Within DFT-r2SCAN, Au2LaGeSi (I4mm, #107) is found to have a formation enthalpy of -0.68 eV per atom. Li2GeAs2 (Ibam, #72) was studied in DFT-r2SCAN, where its formation enthalpy equals -0.43 eV per atom. NiMgO2 (P4/mmm, #123) was studied in DFT-r2SCAN, where its magnetic moment equals 0.00 μB per atom. Within rev-vdW-DF2, lithium hydroxide (LiOH) (P4/nmm, #129) is found to have a magnetic moment of 0.00 μB per atom. Ir3RhGeSi3 (Pm, #6) (spin-unpolarized) was studied in DFT-r2SCAN, where its volume per atom equals 14.3 Å³/atom. Within DFT-r2SCAN, Co2CaKN2 (P-4m2, #115) is found to have a formation enthalpy of -0.33 eV per atom. ABW-type AlRbSiO4 was studied in PBE0, where its formation enthalpy equals -2.91 eV per atom. Within DFT-r2SCAN, HfMg4Cu3O12 (Im-3, #204) is found to have a D_calc of 5.52 g/cm3, a signed distance to the hull of all other phases (positive above) of 296 meV atom⁻¹ and a cohesion energy of 4.65 eV per atom. Within DFT-HSE06, PaCsO3 (Pm-3m, #221) is found to have a magnetic moment of 0.00 μB per atom. HgLa3N (Pm-3m, #221) was studied in DFT-PBE, where its D_calc equals 7.85 g/cm3, its signed distance to the hull of all other phases (positive above) equals -63 meV atom⁻¹, its cohesion energy equals 4.41 eV per atom and its D(EF) equals 0.84 per eV per atom. Pt2LiNa3S6 (C2/m, #12) was studied in DFT-PBE, where its magnetic moment equals 0.00 μB per atom. Within G0W0 from HSE06, MnCuF4 (C2/m, #12) (start: HSE06) is found to have a HSE06+G0W0 band gap of 5.61 eV, a minimum direct quasiparticle gap within a single spin channel (G_0W_0, HSE06 starting point) of 5.74 eV, a spin splitting of the conduction band edge (HSE06+G0W0) of 1.26 eV and a VBM exchange splitting ΔEex (G₀W₀/HSE06) of 1.91 eV. MnYGe (Pnma, #62) was studied in DFT-r2SCAN, where its D_calc equals 6.00 g/cm3, its cohesion energy equals 4.45 eV per atom and its D(EF) equals 0.86 per eV per atom. As measured, BiOF (P4/nmm) has a volume of 14.57 Å³/atom (diffraction). bismuth oxyfluoride (BiOF) (Pbcm, #57) was studied in DFT-HSE06, where its volume per atom equals 15.0 Å³/atom. LiNbN2 (Pmma) was studied in derived from the RPA on formation and cohesion (on PBEsol's orbitals), where its RPA-calculated energy of formation per atom of nitrogen equals -1.82 eV. Within DFT-PBE, copper iron selenide (CuFeSe2) (P-42m, #111) is found to have a theoretical energy band gap of 0.22 eV.